Compound  Space group  System  measured  Theory  Remark  Result
Ti3RuZn2  P4/mmm  -  -  HSE06  -  theoretical E_g 0.0 eV
HfPtAg2  I4/mmm  -  -  MACE-MPA-0 (machine-learned potential)  without LO-TO splitting  highest Γ-point phonon frequency 162 cm^-1
RbKNaSb  F-43m  -  -  LDA  -  Voigt–Reuss–Hill shear modulus 10.44 GPa; Young's modulus (Voigt–Reuss–Hill average) 26.72 GPa; elastic stiffness c11 32.07 GPa; elastic stiffness c12 14.31 GPa; elastic stiffness c44 11.62 GPa
MnIn  P6/mmm  +1% uniaxial strain along [11-20]  -  MS1  -  net magnetic moment μ 1.8 μ_B/atom
γ-H2CdO2  -  -  H2CdO2 (P-3m1): band gap 4.45 eV (nanostructure, 40 nm, optical absorption)  revPBE0  -  theoretical E_g 4.3 eV
ordered In0.8Al0.2P0.2As0.8  R3m  -1% uniaxial strain along [11-20]  -  PET-OMat-S (machine-learned potential)  -  lowest zone-centre optic mode frequency (negative when imaginary) 33.47 cm^-1
SnPSe  Immm  -  -  PET-OMat-S (machine-learned potential)  -  average volume per atom 29 Å3/atom
In4SeS3  Cm  +1% biaxial strain in the (100) plane, other dimensions held  -  r2SCAN50  -  theoretical E_g 3.5 eV